First-principles data

formula  space group  system  method  calculated band gap [eV]  observed
Cu2CdSnS4  Fmm2  -  TPSSh  0.74  Cu2CdSnS4 (tetragonal, I-42m): band gap = 1.4 eV
NpBr3  #176  +1.6% biaxial strain in the (0001) plane  HSE03  2.96  -
IrSn2  #225  -0.8% biaxial strain in the (001) plane  LAK  0.00  unstrained IrSn2 (Fm-3m): band gap = 0 eV (a metal, no gap)
alpha-tetrathiafulvalene (C6H4S4)  -  at 8 GPa  HSE06+D3(BJ)  1.50  -
Ni3Te4  #166  at 10 GPa  HISS  0.00  -
Zn2SnGeS6  #146  -  HSE12s  2.06  -
Cd3Mg2Te5  #160  -  WC  1.13  Cd0.6Mg0.4Te (alloy, F-43m): band gap = 2.35 eV (film, 5 K)
Zr3Se  #63  +1.5% uniaxial strain along [010]  PBEsol  0.00  -
YGa2AlN4  #82  -  HSE06  3.30  -
cubic NaTaO3  Pm-3m  -  HSE06  3.75  NaTaO3 (perovskite): band gap = 4.0 eV (approximate value)
PbCd2ZnSe4  #6  Pm order with 46% unlike pairs  HSE06  1.15  -
Ga2IBr  #12  -2.4% biaxial strain in the (001) plane, other dimensions held  HSE06+D3  1.26  -
scheelite LuVO4  -  +2% uniaxial strain along [110]  LDA+U  2.79  unstrained LuVO4 (I41/amd): band gap = 3.79 eV (normal-incidence reflectance maximum)
S  Pnnm  at 6 GPa  HSE06+D3(BJ)  2.33  S (Fddd) at ambient pressure: band gap = 2.65 eV (direct)
Sc2Si4O11  #2  +1.6% uniaxial strain along [100], other dimensions held  DSH  8.43  -
Ta2GaC MAX phase  P63/mmc  +2% biaxial strain in the (0001) plane  MS2  0.00  -
Al5P2AsSb2  Imm2  -  HSE06  1.33  -
Cs4CdSc2Cl12  #166  +1.12% shear strain between [11-20] and [1-100]  AM05  3.50  -
Hg2Cd4S3Se3  #156  +1.6% biaxial strain in the (0001) plane  B3LYP  1.20  -
C11H15CuCl2N2O2  P1  on the lattice of C11H15AuCl2N2O2  PBEsol0  2.19  -
ZnCd4Se2Te3  #8  -  HSE06  1.23  -
ZrAl2  #180  on the lattice of ZrSi2  HSE06  0.00  unstrained ZrAl2 (P63/mmc): band gap = 0 eV (a metal, no gap)
KCN5O2  #9  -  PBEsol+D3  2.80  -
Ti2NbNi3Cu3Al3  #44  at 15 GPa  vdW-DF-C09  0.00  -